At the optB86b-vdW level, Cu2In (space group P6_3/mmc, #194) (using the Au2In cell parameters) shows a density of states within about 0.2 eV of the Fermi energy of 0.313 states/eV per atom. At the PBE+D3(BJ) level, TaSbSe5 (space group Pm, #6) (1 GPa) shows an a of 5.775 angstrom, a unit-cell edge length b of 3.926 angstrom, a unit-cell parameter c of 8.932 angstrom, a mass density of 5.802 g/cc, an average distance from each atom to its closest neighbor of 2.539 angstrom and a minimum first-shell coordination distance d_min of Sb of 2.603 angstrom. According to r²SCAN, Sr3EuSi8 (space group R32, #155) has a maximum local spin moment of 6.853 μ_B. At the r²SCAN level, Ga4AsSb3 (space group Pmm2) shows a calculated E_g of 0.2 eV. When GaAs0.25Sb0.75 (alloy, F-43m) is measured, the band gap is 0.68 eV (polycrystal, 300 K, optical). According to PET-MAD-S 1.6 (machine-learned potential), MoGa2 (space group P6_3/mmc, #194) has a Hill shear modulus of 51.03 GPa, an E_Hill of 136.2 GPa, a C11 of 183.3 GPa, a C12 of 133.8 GPa, a C13 of 85.15 GPa and a C33 of 263.6 GPa. At the r²SCAN level, ordered Na0.5Li0.5S (space group P6_3/mmc, #194) shows a hole effective mass (harmonic mean over directions) of 0.822 m₀. At the GGA-PBEsol level, RbAlO2 (rubidium aluminate) (space group Fd-3m, #227) shows a CBM effective mass of 0.38 m₀. At the GGA-PBEsol level, TaVN (space group P4/nmm) shows a density of states within about 0.2 eV of the Fermi energy of 0.412 states/eV per atom, a Hill shear modulus of 165.5 GPa, an E_Hill of 419.8 GPa, a C11 of 536.1 GPa, a C12 of 229.8 GPa and a C13 of 174.4 GPa. According to r²SCAN, orthorhombic calcium titanium oxide (under biaxial strain of +2% in the (001) plane) has an a of 5.570 angstrom, a unit-cell edge length b of 7.792 angstrom, a unit-cell parameter c of 5.293 angstrom, a mass density of 3.930 g/cc, an average distance from each atom to its closest neighbor of 2.047 angstrom and a minimum first-shell coordination distance d_min of Ti of 1.962 angstrom. Experimentally, CaTiO3 (Pnma) has a = 5.436, b = 7.639, c = 5.379 Å (298 K, diffraction, on the paper's own axes). Experimentally, unstrained CaTiO3 (Pnma) has a density of 4.05 g/cm³. At the PBE+D3(BJ) level, BiSb3Te6 (space group R3m) shows an average volume per atom of 32 Å³/atom. At the r²SCAN level, Cu15Al4 (space group P4/mmm, #123) shows a density of states within about 0.4 eV of the Fermi energy of 0.288 states/eV per atom. According to GGA-PBEsol, MgCu2O3 (space group Cmc21) has a mass density of 4.872 g/cc, an average distance from each atom to its closest neighbor of 1.931 angstrom, an a of 3.256 angstrom, a unit-cell edge length b of 15.93 angstrom, a unit-cell parameter c of 5.240 angstrom and a mean bond length between the Cu site and its 4 nearest neighbours of 1.939 angstrom. According to PET-OMat-S (machine-learned potential), TaVC (space group P3m1, #156) has a Hill shear modulus of 94.80 GPa, an E_Hill of 248.8 GPa, a C11 of 402.4 GPa, a C12 of 122.9 GPa, a C13 of 134.9 GPa and a C33 of 397.5 GPa. At the rSCAN level, zinc-blende beryllium selenide (space group F-43m, #216) (-2.4% strain applied along the [111] axis) shows an average volume per atom of 17 Å³/atom. According to GGA-PBEsol, BaSrCdO3 (space group Imm2, #44) has an enthalpy of formation of -2.1 eV/atom. According to SevenNet-l3i5 (machine-learned potential), Ag2Cu3Se4 (space group P-43m, #215) (under biaxial strain of +1.6% in the (001) plane) has an average volume per atom of 22 Å³/atom. At the MACE-MPA-0+D3(BJ) (machine-learned potential) level, ordered Hf0.5Zr0.5O2 (space group P2_1, #4) shows an average volume per atom of 12 Å³/atom. According to WC, Ca2ZrRuO6 (space group C2/m) (remark: doubtful: it includes the strain energy of another functional's geometry) has an enthalpy of formation of -2.8 eV/atom. At the PET-OMAD-S (machine-learned potential) level, Sn2Si3Ge5 (space group R3m) (-1.5% uniaxial strain along [0001]) shows a strain energy of 1.669 meV per atom and a uniaxial stress (+ tensile, − compressive) of -1.476 GPa. At the PET-OMat-S+D3(BJ) (machine-learned potential) level, ZrSiC2 (space group P6_3mc, #186) shows a C44 of 19.44 GPa and an isotropic Poisson ratio (VRH) of 0.364. At the GGA-PBE level, Hf3Ta2NbC6 (space group C2/m, #12) (under biaxial strain of -2% in the (001) plane) shows an a of 16.39 angstrom, a unit-cell edge length b of 3.151 angstrom, a unit-cell parameter c of 5.645 angstrom, a mass density of 12.78 g/cc, an average distance from each atom to its closest neighbor of 2.240 angstrom and a minimum first-shell coordination distance d_min of Hf of 2.276 angstrom. At the MACE-MPA-0 (machine-learned potential) level, Co3PdPt2 (space group P3m1) (remark: without LO-TO splitting) shows a highest phonon wavenumber at q = 0 (without LO–TO splitting) of 247 cm^-1. At the GGA-PBEsol level, InSc2BN4 (space group Cm, #8) (under biaxial strain of +1.5% in the (010) plane) (remark: without LO-TO splitting) shows a highest phonon wavenumber at q = 0 (without LO–TO splitting) of 981 cm^-1. According to DFT-LDA, WVSe4 (space group P-6m2, #187) (using the WMoSe4 cell parameters) has a magnetic moment per atom of 0.1 Bohr magnetons per atom. According to r²SCAN, InAl2As2Sb (space group Imm2, #44) (-3% strain applied along the [001] axis) has a hole effective mass (harmonic mean over directions) of 0.186 m₀, a strain energy of 4.391 meV per atom and a uniaxial stress (+ tensile, − compressive) of -1.688 GPa. According to r²SCAN, K2TaVO6 (space group P4/mmm, #123) has an average volume per atom of 12 Å³/atom. According to GGA-PBE, beta-MoNi4 (remark: doubtful: it includes the strain energy of another functional's geometry) has an enthalpy of formation of -0.1 eV/atom. According to r²SCAN, TiOs2 (space group P6_3/mmc, #194) has an average volume per atom of 16 Å³/atom. At the r²SCAN level, YScV2Si4S4 (space group I4mm, #107) (under biaxial strain of +0.8% in the (001) plane) shows an a of 4.968 angstrom, a unit-cell parameter c of 15.81 angstrom, a mass density of 4.054 g/cc, an average distance from each atom to its closest neighbor of 2.564 angstrom, a minimum first-shell coordination distance d_min of Si of 2.470 angstrom and a maximum distance from Si to its first-shell neighbors of 2.628 angstrom. According to TASK, ordered Ba0.5Sr0.5HfO3 (space group P4/mmm, #123) (using the BaSrTi2O6 cell parameters) has a calculated minimum vertical band gap of 5.205 eV. According to GGA-PBE, W7Cr (space group C2/m, #12) has an enthalpy of formation of 0.0 eV/atom. At the GGA-PBE level, LaScY2O6 (space group P3m1) shows an a of 3.691 angstrom, a unit-cell parameter c of 11.73 angstrom, a mass density of 5.492 g/cc and an average distance from each atom to its closest neighbor of 2.267 angstrom.